DFT results

* PtPd4CoSi3 (Pm): DFT (PBEsol) V/N 14 Å3/atom
* cubic PbZrO3 (Pm-3m), started as Pmmm: DFT (PBE) V/N 15 Å3/atom; vs observed: PbZrO3 (Pbam): volume = 14.27 Å³/atom (100 K, diffraction)
* rhombohedral CsO3Cl (R3m, rhombohedral), +1.5% biaxial strain in the (11-20) plane: DFT (PBE) V/N 22 Å3/atom; vs observed: unstrained CsO3Cl (R3m): volume = 19.67 Å³/atom (298 K, diffraction)
* BaSnO3 (Imma), -0.8% uniaxial strain along [001]: DFT (PBEsol) V/N 14 Å3/atom; vs observed: unstrained BaSnO3 (Pm-3m): volume = 13.87 Å³/atom (diffraction)
* trigonal AuCuSn2 (P-3m1, trigonal), -4.5% uniaxial strain along [1-100]: DFT (PBE) V/N 21 Å3/atom
* Y5Al3N8 (C2/m): DFT (PBEsol) (remark: doubtful: this method may have relaxed the cell to another structure than the given one) V/N 12 Å3/atom
* SnSi7 (P-43m), +0.5% biaxial strain in the (001) plane: DFT (PBE) V/N 22 Å3/atom
* tetragonal MnCuZnAl (P4mm, tetragonal), at 8 GPa: DFT (PBE) V/N 12 Å3/atom
* monoclinic W2MoSi6 (C2/m, monoclinic), -0.5% biaxial strain in the (010) plane: MACE-MPA-0 (machine-learned potential) V/N 13 Å3/atom
* SnWO5 (Pm), +1.5% biaxial strain in the (010) plane: PET-OMat-S (machine-learned potential) V/N 15 Å3/atom
* WMo (Cmmm), +1% biaxial strain in the (010) plane: DFT (r2SCAN) V/N 16 Å3/atom
* monoclinic K2Na3Ag3Se4 (Cm, monoclinic): DFT (PBE) V/N 29 Å3/atom
* monoclinic CdMn2ZnSe4 (Pm, monoclinic), -1.5% biaxial strain in the (100) plane: MACE-MPA-0 (machine-learned potential) V/N 26 Å3/atom
* CaCu5-type LaCo5 (P6/mmm), -1% uniaxial strain along [1-100]: DFT (PBEsol) V/N 14 Å3/atom; vs observed: unstrained LaCo5 (P6/mmm): volume = 14.96 Å³/atom (diffraction)
* trigonal Al4TeSe2S (P3m1, trigonal), -1.6% uniaxial strain along [1-100]: SevenNet-l3i5+D3(BJ) (machine-learned potential) V/N 26 Å3/atom
* orthorhombic PdNiGe2 (Pmn21, orthorhombic), -2.4% biaxial strain in the (010) plane: optB86b-vdW V/N 15 Å3/atom